SmOCl (P4/nmm): calculated and measured properties

### Lattice constant a
| source | value | notes |
|---|---|---|
| PBEsol | 3.918 Å | calculated |
| measured | 3.986 Å | tetragonal layered, DyOCl-type, 300 K, powder X-ray diffraction |

### Lattice constant c
| source | value | notes |
|---|---|---|
| PBEsol | 6.708 Å | calculated |
| measured | 6.721 Å | diffraction |
| measured | 6.729 Å | tetragonal layered, DyOCl-type, 300 K, powder X-ray diffraction |

### Formation energy
| source | value | notes |
|---|---|---|
| SevenNet-0 (machine-learned potential) | -3.123 eV/atom | calculated |
| PBE | -3.058 eV/atom | calculated |
| PBEsol | -2.872 eV/atom | calculated |
| r²SCAN | -3.427 eV/atom | calculated |
| r²SCAN+rVV10 | -3.511 eV/atom | calculated |
| measured | -992 kJ/mol, or -3.43 eV/atom | formation enthalpy, 298 K |

### Band gap
| source | value | notes |
|---|---|---|
| PBEsol | 0.00 eV | calculated |
| r²SCAN | 0.16 eV | calculated |
| measured | 4.74 eV | optical gap, tetragonal layered, DyOCl-type, powder, diffuse reflectance spectroscopy |

### Volume
| source | value | notes |
|---|---|---|
| PET-OMat-S (machine-learned potential) | 18.16 Å³/atom | calculated |
| SevenNet-0 (machine-learned potential) | 18.31 Å³/atom | calculated |
| r²SCAN | 17.85 Å³/atom | calculated |
| PBEsol | 17.16 Å³/atom | calculated |
| r²SCAN+rVV10 | 17.58 Å³/atom | calculated |
| PBE | 18.22 Å³/atom | calculated |
| measured | 17.76 Å³/atom | diffraction |